When RuMgGe2O6 (C2/m) (using the MgRuPb2O6 cell parameters) is calculated with DFT (r2SCAN), the mean density of states in a window of roughly ±0.2 eV centred on E_F is 0.324 states/eV per atom, the near-E_F spin polarization is 19.04 % and the maximum spin magnetic moment on a single atom is 0.874 μB.
When Au2Ta (I4/mmm) is calculated with hybrid DFT (HSE06), the mean density of states in a window of roughly ±0.2 eV centred on E_F is 0.475 states/eV per atom and the average electron speed at the Fermi level is 5.139 10⁵ m/s.
When C15 TiCo2 (Fd-3m) (+1% biaxial strain in the (110) plane) is calculated with PBEsol+DMFT, the long-time d-shell moment in the paramagnet (maximum over sites) is 0.251 μB, the max. d-shell μ_inst is 1.635 μB and the effective mass enhancement is 1.422.
When AuBr (I41/amd) is calculated with DFT (r2SCAN) (remark: doubtful), the CBM effective mass is 0.81 m₀.
We ran Stillinger-Weber (force field) on Cd2Hg2ZnTe5 (Imm2) and found that its cell volume per atom is 32.7 Å^3/atom.
We ran hybrid DFT (HSE06) on Ni3IrSc2 (R-3m) (remark: without LO-TO splitting) and found that its maximum zone-center phonon frequency (no LO-TO splitting) is 331 cm⁻¹.
We ran DD-PBE0 on GeO2 (C2/c) and found that its calculated E_g is 7.10 eV. In experiments on GeO2 (rutile, P42/mnm), the band gap is 4.68 eV (10 K, optical absorption).
We ran r2SCAN+rVV10 on Mg5ZnSe (P4/mmm) and found that its cell volume per atom is 21.7 Å^3/atom.
We ran DFT-PBEsol on SiO2 (P1) and found that its lowest zone-center optical phonon frequency (negative if imaginary) is 48.78 cm⁻¹, its orientationally averaged electronic relative permittivity ε_r,∞ is 2.060 and its n_avg (long-wavelength limit, mean over directions) is 1.435. In experiments on SiO2 (phase not stated), the electronic permittivity is 2.37. In experiments on SiO2 (α-quartz, P3121), the refractive index is 1.5442 (at 589.2 nm).
We ran HSE12s on NiCo3Te4O4 (I4mm) (remark: doubtful: the cell isn't fully relaxed) and found that its mean density of states in a window of roughly ±0.4 eV centred on E_F is 0.146 states/eV per atom, its near-E_F spin polarization is 20.83 %, its maximum spin magnetic moment on a single atom is 2.642 μB and its ΔH_mix relative to NiTeO (P4/nmm) and CoTeO (P4/nmm) is -35.56 meV/atom.
When Cu2SiO3 (Cmc21) is calculated with DFT-PBEsol (remark: without LO-TO splitting), the maximum zone-center phonon frequency (no LO-TO splitting) is 1152 cm⁻¹.
We ran LAK on Mg4GeS2O3 (Cm) (remark: doubtful) and found that its orientationally averaged effective hole mass (harmonic average) is 1.005 m₀.
We ran DFT (r2SCAN) on Fe2MnSi (Fm-3m) (+1.5% strain along the [001] axis, no transverse cell relaxation) and found that its total magnetic moment per atom is 1.30 μ_B/atom. When unstrained Fe2MnSi (L2_1, Fm-3m) is measured, the saturation moment per atom is 0.583 μB.
When CdSe (P63/mmc) is calculated with DFT-PBEsol, the mean density of states in a window of roughly ±0.2 eV centred on E_F is 0.056 states/eV per atom and the E − E_ZB is 122.1 meV/atom.
We ran r2SCAN+D3(BJ)-ATM on La4N2O3 (C2/m) (remark: doubtful) and found that its orientationally averaged effective hole mass (harmonic average) is 1.360 m₀.
When AlOCl (Pmmn) is calculated with r2SCAN+D3(BJ), the length of lattice vector a is 3.134 Å, the unit-cell edge length b is 3.610 Å, the lattice parameter c is 7.757 Å, the mass per unit volume is 2.968 g/cm^3 and the mean distance to the closest neighbouring atom is 2.000 Å. Experimentally, AlOCl (Pmmn) has a = 3.61, b = 3.62, c = 7.67 Å (diffraction, on the paper's own axes) and a density of 2.6 g/cm³ (powder, X-ray density, X-ray diffraction).
When Mo3NbZr2 (R-3m) is calculated with PET-OMAD-S (machine-learned potential), the cell volume per atom is 18.2 Å^3/atom.
When InAgSc2 (Fm-3m) is calculated with SevenNet-0 (machine-learned potential), the lowest zone-center optical phonon frequency (negative if imaginary) is 77.40 cm⁻¹.
We ran revPBE0 on Sc2In2Y3N7 (R3m) and found that its calculated E_g^dir is 3.130 eV.
When SbSO (I4/mmm) (ε_[110] = +1%, uniaxial) is calculated with DFT-PBEsol, the cell volume per atom is 17.2 Å^3/atom.
When Nb2Ta2AsSb3 (Pmm2) is calculated with hybrid DFT (HSE06), the cell volume per atom is 20.0 Å^3/atom.
When CaLa2Zn (P4/mmm) is calculated with PET-OMat-S (machine-learned potential), the c44 is 20.69 GPa, the VRH Poisson's ratio is 0.238, the polycrystalline P-wave velocity is 3.183 km/s, the v_t (polycrystal) is 1.867 km/s and the Debye temperature Θ_D from the average sound velocity is 190.6 K.
When Al3AsSb2 (I-4m2) (+3% uniaxial strain along [001]) is calculated with RS-DDH, the calculated E_g^dir is 1.373 eV.
When Ga2SiTe (I-42d) is calculated with PET-OMat-S (machine-learned potential), the E_f is -0.15 eV/atom.